First-principles data

Within PET-OMat-S (machine-learned potential), monoclinic Ga<sub>6</sub>Al<sub>2</sub>P<sub>4</sub>Sb<sub>3</sub>As (Cm) is found to have a bulk modulus B<sub>0</sub> of 59 GPa.
monoclinic Fe-Ni compound Fe<sub>3</sub>Ni<sub>8</sub> (C2/m) was studied in HSE06, where its calculated E<sub>gap</sub> equals 0.0 eV.
a (100)-oriented tetragonal Au-Cu-Zn compound AuCu<sub>2</sub>Zn surface (I-4m2) (9.4 Å film) was studied in HSE06, where its calculated E<sub>gap</sub> equals 0.0 eV.
The (100) surface of AgF2 (I4/mcm) (8.3 Å film) was studied in HISS+SOC, where its calculated E<sub>g</sub>^dir equals 1.146 eV. Experimentally, bulk AgF2 (alpha-AgF2, Pbca) has a band gap of 2.2 eV (ceramic, spectroscopic ellipsometry).
Within TM, W-site Zn in D019 WCo<sub>3</sub> (16.7% Zn) is found to have a density of states N(E) averaged over approximately E<sub>F</sub> ± 0.4 eV of 0.932 states/eV per atom, a spin polarisation of the electronic states near the Fermi level of -16.53 %, a total spin moment m<sub>s</sub> of the cell of 9.013 μ_B and a largest on-site spin moment of 0.664 μ_B.
a (110)-oriented tetragonal Hf-Ta-Mn compound Hf<sub>3</sub>TaMn<sub>4</sub> surface (P4/mmm) (10.9 Å film) was studied in LDA, where its density of states N(E) averaged over approximately E<sub>F</sub> ± 0.2 eV equals 1.172 states/eV per atom, its spin polarisation of the electronic states near the Fermi level equals -34.85 % and its largest on-site spin moment equals 2.115 μ_B.
Within PBEsol, Ga-site Mo in hexagonal indium gallium sulfide (InGaS<sub>3</sub>) (P6<sub>1</sub>) (1 in 6) is found to have a total spin moment m<sub>s</sub> of the cell of 1 μ_B and a largest on-site spin moment of 0.557 μ_B.
Within HSE06, the (311) surface plane of purple plague (gold dialuminide) (Fm-3m) (5.4 Å film) is found to have a workfunction of 4.5 eV.
A neutral Si-on-Au antisite defect in rhombohedral palladium gold silicide (Pd<sub>2</sub>AuSi<sub>4</sub>) (R-3m) (28-atom cell, from the pure elements) was studied in PBEsol, where its formation enthalpy equals 0.6 eV.
Within r2SCAN+SOC, the (100) surface plane of tetragonal tantalum niobium carbide (TaNb<sub>2</sub>C<sub>3</sub>) (P4/nmm) (6.3 Å film) is found to have a workfunction of 4.0 eV.
Al-site Ga (site 1 of 2) in orthorhombic In<sub>4</sub>Al<sub>2</sub>P<sub>5</sub>As (Pmm2) (1 in 4) was studied in PBEsol, where its calculated energy of the lowest unoccupied state relative to the highest occupied state equals 0.808 eV.
A neutral Zr vacancy in Zr2TiGeO8 (C222) (48-atom cell) was studied in r²SCAN, where its total spin moment m<sub>s</sub> of the cell equals 4 μ_B and its largest on-site spin moment equals 0.545 μ_B.
Within PBEsol, S-site N in hexagonal TiS (titanium monosulphide) (P-6m2) (1 in 18) is found to have a density of states N(E) averaged over approximately E<sub>F</sub> ± 0.4 eV of 0.414 states/eV per atom.
a (110)-oriented CsCl-type ScIr surface (11.3 Å film) was studied in HSE06 (remark: doubtful), where its workfunction equals 4.2 eV.
The (10-10) surface plane of hexagonal palladium nickel germanide (PdNiGe) (P-62m) (16.1 Å film) was studied in HSE12s (remark: doubtful: it includes the strain energy of another functional's geometry), where its surface energy equals 1.6 J/m^2.
The (110) surface plane of cubic magnesium platinum arsenide (MgPtAs) (F-43m) (6.4 Å film) was studied in r2SCAN+SOC (remark: doubtful), where its density of states N(E) averaged over approximately E<sub>F</sub> ± 0.2 eV equals 0.446 states/eV per atom.